First-principles data

trigonal Se in P3221 by PBE+D3(BJ) → computed largest eigenvalue gap in the neighborhood of the Fermi level 0.448 eV, computed ε(lowest unoccupied) − ε(highest occupied) 0.448 eV; vs observed: band gap = 1.75 eV (hexagonal, approximate value, optical)
YSc3InN5 in R3m, #160 by SCAN → computed largest eigenvalue gap in the neighborhood of the Fermi level 0.918 eV, computed ε(lowest unoccupied) − ε(highest occupied) 0.918 eV
ordered Ga0.625Al0.375Se in P3m1, #156, neutral selenium vacancy (site 6 of 8), 48-atom supercell by r2SCAN+D3(BJ)-ATM → computed largest eigenvalue gap in the neighborhood of the Fermi level 0.869 eV, computed ε(lowest unoccupied) − ε(highest occupied) 0.869 eV
tetragonal ZrO2, hydrogen replacing oxygen, substitution level 1/16 by DFT (PBEsol) → computed largest eigenvalue gap in the neighborhood of the Fermi level 3.686 eV, computed ε(lowest unoccupied) − ε(highest occupied) 0.000 eV; vs observed: undoped ZrO2 (tetragonal, P42/nmc): band gap = 5.8 eV
ordered Ge1.5Si1.5N4 in P-6, #174, carbon replacing nitrogen (next to 1 Ge and 2 Si), substitution level 1/24 by DFT (PBE) → computed largest eigenvalue gap in the neighborhood of the Fermi level 1.925 eV
AlP in I-4m2, #119, neutral hydrogen interstitial, biaxially strained by -2% in the (001) plane, cell of 32 atoms by PBE+rVV10L → computed largest eigenvalue gap in the neighborhood of the Fermi level 0.892 eV, computed ε(lowest unoccupied) − ε(highest occupied) 0.000 eV; vs observed: undoped AlP (sphalerite, F-43m): band gap = 2.5 eV (298 K)
ordered Hf0.5Zr0.5O2 in P-4m2, #115, neutral hafnium vacancy, 24-atom supercell by HSE06@PBE → computed largest eigenvalue gap in the neighborhood of the Fermi level 3.210 eV, computed ε(lowest unoccupied) − ε(highest occupied) 1.434 eV, total spin magnetic moment of the cell 4 μ_B, largest on-site spin moment 0.409 μ_B
MgCd2Hg3Te6 in P3m1, #156 by r2SCAN meta-GGA (remark: doubtful) → computed largest eigenvalue gap in the neighborhood of the Fermi level 0.244 eV, computed ε(lowest unoccupied) − ε(highest occupied) 0.244 eV
Si2P2O in Cmc21, #36 by DFT (PBE) → computed largest eigenvalue gap in the neighborhood of the Fermi level 1.478 eV, computed ε(lowest unoccupied) − ε(highest occupied) 1.478 eV
Sc4InAl2N7 in R3m, O substituting for N (site 6 of 7), 4.76% O by revPBE → computed largest eigenvalue gap in the neighborhood of the Fermi level 0.915 eV, computed ε(lowest unoccupied) − ε(highest occupied) 0.000 eV
ordered Hg0.5Zn0.5S in Cm, #8 by RPBE → computed largest eigenvalue gap in the neighborhood of the Fermi level 0.631 eV, computed ε(lowest unoccupied) − ε(highest occupied) 0.631 eV
CuInAl4S8 in R3m, #160, neutral copper-on-sulfur antisite defect (next to 2 Al, 1 Cu and 1 In), 28-atom supercell by PBEsol+D3(BJ) → computed largest eigenvalue gap in the neighborhood of the Fermi level 0.791 eV, computed ε(lowest unoccupied) − ε(highest occupied) 0.000 eV
NiPS3 in C2/m, neutral S-on-Ni antisite, 30-atom cell by HSEsol → computed largest eigenvalue gap in the neighborhood of the Fermi level 1.540 eV, computed ε(lowest unoccupied) − ε(highest occupied) 1.540 eV, total spin magnetic moment of the cell 2 μ_B, largest on-site spin moment 1.539 μ_B; vs observed: undoped NiPS3 (C2/m): band gap = 1.6 eV
SnGe3Si2N8 in Pm, #6, neutral nitrogen vacancy (site 3 of 8), 42-atom supercell by DFT-LDA (remark: doubtful: the moment doesn't fit the electron count, so bands are partly filled on this k-mesh) → computed largest eigenvalue gap in the neighborhood of the Fermi level 1.101 eV, computed ε(lowest unoccupied) − ε(highest occupied) 0.000 eV
ordered Ge0.5Si2.5N4 in Pm, #6, neutral germanium-on-silicon antisite defect (site 2 of 5), 28-atom supercell by HSE06@PBE → computed largest eigenvalue gap in the neighborhood of the Fermi level 5.422 eV, computed ε(lowest unoccupied) − ε(highest occupied) 5.422 eV
Ga5PAs4 in Cm, neutral Ga-on-As antisite (site 1 of 2), 30-atom cell by r2SCAN meta-GGA → computed largest eigenvalue gap in the neighborhood of the Fermi level 0.708 eV, computed ε(lowest unoccupied) − ε(highest occupied) 0.000 eV; vs observed: undoped GaP0.2As0.8 (alloy, F-43m): band gap = 1.65 eV (300 K, direct, electroreflectance)
ZrSiC2 in R3m, Ga substituting for Si, 1 in 7 by AM05 → computed largest eigenvalue gap in the neighborhood of the Fermi level 1.015 eV, computed ε(lowest unoccupied) − ε(highest occupied) 0.000 eV
LiNbO2 in Cmcm, #63, biaxially strained by -1% in the (11-20) plane by r2SCAN meta-GGA → computed largest eigenvalue gap in the neighborhood of the Fermi level 2.205 eV, computed ε(lowest unoccupied) − ε(highest occupied) 1.763 eV
ordered Mg0.6Zn0.4O in R-3m, #166, aluminum replacing zinc, substitution level 1/8 by DFT (PBEsol) → computed largest eigenvalue gap in the neighborhood of the Fermi level 2.285 eV, computed ε(lowest unoccupied) − ε(highest occupied) 0.000 eV
BaSrTi2O6 in Cm, #8 by DFT (PBEsol) → computed largest eigenvalue gap in the neighborhood of the Fermi level 2.052 eV, computed ε(lowest unoccupied) − ε(highest occupied) 2.052 eV; vs observed: BaSrTi2O6 (alloy, Pm-3m): band gap = 3.46 eV (film, optical absorption edge)
shcherbinaite (V2O5), nitrogen replacing oxygen (1-fold site), dopant: N, 10% by WC → computed largest eigenvalue gap in the neighborhood of the Fermi level 0.400 eV, computed ε(lowest unoccupied) − ε(highest occupied) 0.000 eV; vs observed: undoped V2O5 (orthorhombic, Pmmn): optical gap = 2.2 eV (single crystal, optical absorption edge)
KNaLi6Pb2O8 in P1, #1, neutral lead vacancy (site 1 of 2), 36-atom supercell by B3LYP → computed largest eigenvalue gap in the neighborhood of the Fermi level 2.096 eV, computed ε(lowest unoccupied) − ε(highest occupied) 2.096 eV, total spin magnetic moment of the cell 4 μ_B, largest on-site spin moment 0.771 μ_B
ordered In0.5Al0.5N in P3m1, #156, cobalt replacing aluminum (site 1 of 3), substitution level 1/9 by DFT-LDA → computed largest eigenvalue gap in the neighborhood of the Fermi level 0.495 eV, computed ε(lowest unoccupied) − ε(highest occupied) 0.000 eV; vs observed: In0.5Al0.5N (alloy, wurtzite, P63mc): optical gap = 2.56 eV (film, sputtered on sapphire, degenerate n-type 10^20-10^21 cm-3, Burstein-Moss shifted)
tetragonal GeS2 in I-42d, #122, neutral lithium interstitial, 30-atom supercell by DFT (PBEsol) → computed largest eigenvalue gap in the neighborhood of the Fermi level 2.159 eV, computed ε(lowest unoccupied) − ε(highest occupied) 0.000 eV; vs observed: undoped GeS2 (phase not stated): band gap = 3.4 eV